Calculated properties

1. TiNbPd8 (P4/m, No. 83): HISS theoretical band gap 0.00 eV
2. LaY2Sc3O9 (Cm, No. 8): evGW@r2SCAN theoretical band gap 5.78 eV
3. C6H6N2O5 (P21/c, No. 14), at 4 GPa: HSE06+D3 theoretical band gap 4.16 eV
4. Ga4B3N7 (R3m, No. 160): PBE0 theoretical band gap 4.80 eV
5. Y5Ti3N8 (I4/mmm, No. 139), C2/m order with 58% unlike pairs: HSE03 theoretical band gap 0.00 eV
6. ordered Hf0.5Ti0.5Se2 (Cm, No. 8): HSE06+D3(BJ) (remark: doubtful: the cells may differ in a second way, such as a distortion that only some of them made, so their differences needn't come from the stated change) theoretical band gap 0.53 eV
7. Ta5Rh (Cmmm, No. 65): HSE03 theoretical band gap 0.00 eV
8. Au3VSSe3 (R3m, No. 160): HSE06 theoretical band gap 1.29 eV
9. Ir2BiAsS2 (P21, No. 4): r2SCAN theoretical band gap 1.10 eV
10. Cs2Ba2STe2 (C2/m, No. 12): HSE06 theoretical band gap 2.83 eV
11. AuPb (P63/mmc): HSE06 theoretical band gap 0.00 eV
12. Sr2HgGe (P4/mmm), P4/mmm order with 67% unlike pairs: LDA theoretical band gap 0.00 eV
13. BaAlInPo4 (I222): SOGGA theoretical band gap 0.28 eV
14. K5AgO2Se (P4/mmm, No. 123), +2% uniaxial strain along [001]: MS1 theoretical band gap 2.04 eV
15. NaAg2InCl6 (R3, No. 146): DD-PBE0 theoretical band gap 4.09 eV
16. CuPtAgAl (F-43m): HSE06 theoretical band gap 0.00 eV
17. Ag2TiSe3 (Cmc21, No. 36): PBEsol theoretical band gap 0.24 eV
18. Mn6CN2 (P-31m, No. 162), at 5 GPa: HSE06 theoretical band gap 0.00 eV
19. CoCu3Al4 (Cmmm): r2SCAN theoretical band gap 0.00 eV
20. CoPd3GeSi3 (Pm, No. 6): r2SCAN+rVV10 theoretical band gap 0.00 eV
21. SnSbSe (Pnna, No. 52): B1WC theoretical band gap 1.72 eV
22. ordered PbSe0.5Te0.5 (Pmn21, No. 31): SCAN theoretical band gap 0.67 eV [experimental value: PbSe0.5Te0.5 (alloy, Fm-3m): band gap = 0.3 eV (300 K, optical gap)]
23. BaAgCuPb2 (P4/nmm, No. 129): HSE12 theoretical band gap 0.00 eV
24. Mn4C3O (Cmmm, No. 65): optPBE-vdW theoretical band gap 0.00 eV